{"compound": "BaNd2MnSeS4", "space_group": "#140", "method": "HSE06", "remark": "4f levels left out", "computed band gap [eV]": 1.83}
{"compound": "Li2Ga2Nb2O9", "space_group": "#165", "method": "HSE06", "computed band gap [eV]": 4.49}
{"compound": "Ta2BN", "space_group": "#63", "method": "r2SCAN", "computed band gap [eV]": 0.00}
{"compound": "RuIn3", "space_group": "#136", "method": "DD-r2SCANH with spin-orbit coupling", "computed band gap [eV]": 0.55}
{"compound": "La3BiO7", "space_group": "#63", "method": "HSE06", "computed band gap [eV]": 2.82}
{"compound": "ZrAgBi", "space_group": "#129", "method": "rev-vdW-DF2", "computed band gap [eV]": 0.00}
{"compound": "GaSiAsSe", "space_group": "P63mc", "method": "HSE06", "computed band gap [eV]": 1.40}
{"compound": "WMoS4", "space_group": "P-6m2", "experiment": "WMoS4 (alloy, P63/mmc): band gap = 1.4 eV (photoluminescence at ambient conditions)", "method": "DD-r2SCANH with spin-orbit coupling", "computed band gap [eV]": 1.36}
{"compound": "Tm(OH)2Cl", "space_group": "#62", "method": "HSE06", "remark": "4f levels left out", "computed band gap [eV]": 6.31}
{"compound": "Ag2CdO4", "space_group": "#141", "method": "HSE06", "computed band gap [eV]": 1.98}
{"compound": "SrSn2Bi2", "space_group": "#166", "method": "r2SCAN", "computed band gap [eV]": 0.00}
{"compound": "IrB", "space_group": "F-43m", "method": "HSE06", "remark": "without spin-orbit coupling", "computed band gap [eV]": 0.42}
{"compound": "GeB2As4O11", "space_group": "C2", "method": "HSE06", "computed band gap [eV]": 5.32}
{"compound": "Ca5IBr4F5", "space_group": "P4/n", "method": "HSE06", "computed band gap [eV]": 6.17}
{"compound": "ZnCo2S4", "space_group": "Fd-3m", "method": "HSE06", "computed band gap [eV]": 1.73}
{"compound": "ordered In0.2Al0.8P", "space_group": "#82", "method": "HSE06", "computed band gap [eV]": 2.36}